{"compound": "In5PAs2Sb2", "space_group": "R3m", "method": "PET-MAD-S 1.6 (machine-learned potential)", "elastic constant C44 [GPa]": 20.74, "Hill-averaged Poisson ratio": 0.301, "calculated Vickers hardness (empirical relation) [GPa]": 3.529, "longitudinal sound speed in the polycrystalline material [km s⁻¹]": 3.878, "shear sound speed (polycrystalline) [km s⁻¹]": 2.068, "θD from elastic constants [K]": 220.5}
{"compound": "Hf2Ti2C3N", "space_group": "R3m", "method": "PET-OMAD-S (machine-learned potential)", "elastic constant C44 [GPa]": 186.3, "Hill-averaged Poisson ratio": 0.214}
{"compound": "NbTaLiNaO6", "space_group": "R3", "method": "MACE-MPA-0 (machine-learned potential)", "elastic constant C44 [GPa]": 47.56, "frequency of the highest optical mode at Γ in the computed cell [1/cm]": 896.0, "ΔE_mix vs. R3 NaLiTa2O6 and R3 NaLiNb2O6 [meV per atom]": -0.747, "Hill-averaged Poisson ratio": 0.259, "longitudinal sound speed in the polycrystalline material [km s⁻¹]": 5.560, "shear sound speed (polycrystalline) [km s⁻¹]": 3.172}
{"compound": "ZrBaO3", "space_group": "I4/mcm", "method": "PBEsol", "elastic constant C44 [GPa]": 53.67, "Hill-averaged Poisson ratio": 0.286, "longitudinal sound speed in the polycrystalline material [km s⁻¹]": 6.442, "shear sound speed (polycrystalline) [km s⁻¹]": 3.527, "θD from elastic constants [K]": 479.2, "experiment": "ZrBaO3 (Pm-3m): Poisson's ratio = 0.237 (polycrystal, 96% dense, 298 K), Debye temperature = 544 K (from elastic constants, ultrasonic pulse echo)"}